Simulation summary

Formula; Space group; System; Functional; Remark; Result; expt.
LaPd₆Bi; P4/mmm, #123; v(Pd)⁰ (next to 4 La and 8 Pd), 32-atom cell; HLE17; -; N(E) within ~0.4 eV of E_F 0.492 states/eV per atom; -
C14 Laves phase ScTc₂; -; v(Sc)⁰, 36-atom cell; GGA-PBEsol; -; N(E) within ~0.4 eV of E_F 0.913 states/eV per atom; -
Hf₅AlSn₂; C2/c, #15; Sn(Al)⁰, 32-atom cell; r²SCAN; -; N(E) within ~0.4 eV of E_F 0.720 states/eV per atom; -
Sc₃Rh₂Ag; P4/mmm, #123; v(Ag)⁰, 24-atom cell; BLYP; -; N(E) within ~0.4 eV of E_F 0.738 states/eV per atom; -
LaPtGe3; P2/m; -; HSE; -; N(E) within ~0.4 eV of E_F 0.257 states/eV per atom; -
ZrWN; P4/nmm, #129; P(N), 1 in 8; HSE; -; N(E) within ~0.4 eV of E_F 0.576 states/eV per atom; -
SnAu₂SbBi₂; Cm, #8; -; HSE; -; N(E) within ~0.4 eV of E_F 0.312 states/eV per atom; -
Nb₆MnAl; Pm-3, #200; Co(Mn), 1 in 4; LDA; -; N(E) within ~0.4 eV of E_F 0.840 states/eV per atom; -
La₄Ag₂O; I4/mmm, #139; Hᵢ⁰, 35-atom cell; WC; -; N(E) within ~0.4 eV of E_F 0.856 states/eV per atom; -
Hf₂Zr₂C₃; P-1, #2; N(C) (next to 3 Hf and 3 Zr), 1 in 12; GGA-PBEsol; -; N(E) within ~0.4 eV of E_F 0.341 states/eV per atom; -
Pt3Ag2; R-3m; -; r²SCAN; -; N(E) within ~0.4 eV of E_F 0.759 states/eV per atom; -
Ta₄Co₃; P6/mmm, #191; Bᵢ⁰, 28-atom cell; HSE; -; N(E) within ~0.4 eV of E_F 0.525 states/eV per atom; -
Mo2Ga2C; P63/mmc; -; GAM; -; "N(E) within ~0.4 eV of E_F 0.389 states/eV per atom; polycrystalline shear modulus in the Voigt-Reuss-Hill approximation 73.20 GPa; VRH Young's modulus 188.8 GPa; elastic stiffness c11 252.8 GPa; elastic stiffness c12 42.11 GPa; elastic stiffness c13 113.1 GPa"; -
Nb₂Mo₆CN₇; P3m1, #156; Bi(Mo) (site 2 of 6), 4.17% Bi; GGA-PBEsol; doubtful: the cells may differ in a second way, such as a distortion that only some of them made, so their differences needn't come from the stated change; N(E) within ~0.4 eV of E_F 0.328 states/eV per atom; -
La2AlSi; Pmc21; Ge substituting for Si, 1 in 8; r²SCAN; -; N(E) within ~0.4 eV of E_F 0.830 states/eV per atom; -
YMn6Sn6; P6/mmm; -; r2SCAN+rVV10; -; "N(E) within ~0.4 eV of E_F 0.647 states/eV per atom; spin polarization P close to the Fermi level -42.63 %; largest local magnetic moment (spin contribution) 3.813 μB"; ordered moment = 1.95 μB (single crystal, for Mn, 1.5 K, single-crystal neutron diffraction)
Ba₂RhNi; R3m, #160; Ni(Rh)⁰, 28-atom cell; r2SCAN+rVV10; -; "N(E) within ~0.4 eV of E_F 0.712 states/eV per atom; spin polarization P close to the Fermi level -3.87 %; total magnetization of the cell 4.808 μB; largest local magnetic moment (spin contribution) 0.109 μB"; -
Fe₅Co₆Si; Immm, #71; v(Co)⁰ (14-fold site), 24-atom cell; r2SCAN+rVV10; -; "N(E) within ~0.4 eV of E_F 0.317 states/eV per atom; spin polarization P close to the Fermi level -6.44 %; total magnetization of the cell 48.23 μB; largest local magnetic moment (spin contribution) 3.162 μB"; -
Ti₅B₆; Cmmm, #65; -; r2SCAN+SOC; doubtful: the average over energy may be far from the value at the Fermi level itself, and can even change the other way; N(E) within ~0.4 eV of E_F 0.431 states/eV per atom; -
Ni₂AuCu; I-4m2, #119; v(Ni)⁰ (site 1 of 2), 32-atom cell; r2SCAN+rVV10; -; "N(E) within ~0.4 eV of E_F 0.844 states/eV per atom; spin polarization P close to the Fermi level -61.30 %; total magnetization of the cell 9.145 μB; largest local magnetic moment (spin contribution) 0.735 μB"; -
MoSi2-type Ti₂Pd; -; Pt(Ti), 1 in 18; GGA-PBEsol; -; N(E) within ~0.4 eV of E_F 0.882 states/eV per atom; -
VFe₄Al₃; P4/mmm, #123; Va(V)⁰, 32-atom cell; r²SCAN; doubtful; "N(E) within ~0.4 eV of E_F 0.792 states/eV per atom; spin polarization P close to the Fermi level 23.36 %; total magnetization of the cell 5.204 μB; largest local magnetic moment (spin contribution) 2.022 μB"; -
TaRhSi; Pnma, #62; -; HISS; doubtful: the average over energy may be far from the value at the Fermi level itself, and can even change the other way; N(E) within ~0.4 eV of E_F 0.166 states/eV per atom; -
LaY₃Te₄; Cmmm, #65; v(Y)⁰ (site 1 of 2), 48-atom cell; GGA-PBEsol; -; N(E) within ~0.4 eV of E_F 0.587 states/eV per atom; -